First-principles data

According to GGA-PBEsol, FeNiAs4 (R-3m) has a lattice constant a of 4.089 Å and a lattice constant c of 19.39 Å.

At the GGA-PBEsol level, sapphire (alumina) shows a volume of 9 Å³/atom. Experiment gives it a volume of 8.50 Å³/atom (diffraction).

According to LDA, a two-dimensional (2D) nanosheet of B2CTe (P3m1) (2 layers) has a cleavage energy of 0.4 J/m2.

According to GGA-PBEsol, the neutral Nb_Ti defect in TiNb2TaC4 (P2/m) (32-atom cell, from the pure elements) has a formation energy of 0.8 eV.

At the GGA-PBEsol level, GaAlN2(110) (P4/mmm) (10.4 Å film) shows a mean distance to the nearest neighbour of 2.047 Å, a distance between the film's outermost nuclei of 8.430 Å and a shortest distance between two atoms of 1.989 Å.

At the PBE+D4 level, aluminum antimonide (F-43m) shows a longitudinal speed of sound in a polycrystal of 4.717 km/s, a transverse speed of sound in a polycrystal of 2.669 km/s and an elastic Debye temperature of 286.9 K. In experiments on it, the longitudinal speed of sound is 4.91 km/s, the transverse speed of sound is 2.84 km/s and the Debye temperature is 292 K (zincblende, 300 K).

At the r2SCAN+D3(BJ)-ATM level, the neutral F_i defect in silicon diselenide (Ibam) (36-atom cell, Se-rich) (remark: doubtful: it includes the strain energy of another functional's geometry) shows a formation energy of -1.7 eV.

At the GGA-PBEsol level, 1T-Li2MnO2 shows a net magnetic moment of 1.0 μB/atom.

At the GGA-PBE level, TaNbO5(010) (Cm) (9.6 Å film) shows a surface energy of 0.7 J/m2.

At the MACE-MPA-0 (machine-learned potential) level, SrCu2O3(100) (Cmmm) (7.8 Å film) shows a surface energy of 0.7 J/m2.

According to GGA-PBE, HZO(100) (I-4m2) (8.0 Å film) has an ionization energy of 6.9 eV.

According to GGA-PBEsol, CdZn2Te3(11-20) (P3m1) (8.9 Å film) (remark: doubtful: it includes the strain energy of another functional's geometry) has a surface energy of 0.4 J/m2.

According to r2SCAN+rVV10, Ni substituting for Cu in CuAu-ordered CuInS2 (P-4m2) (1 in 8) has a net spin moment of the cell of 1.052 μB and a largest spin moment on one atom of 0.805 μB.

At the GW (G0W0@PBE) level, PZT 50/50 (I4mm) shows a computed band gap of 2.9 eV.

At the PET-OMat-S (machine-learned potential) level, GdScSi2 (Amm2) shows a bulk modulus of 88 GPa.

At the GFN1-xTB (tight binding) level, Si2Ge (Pm) shows a volume of 22 Å³/atom.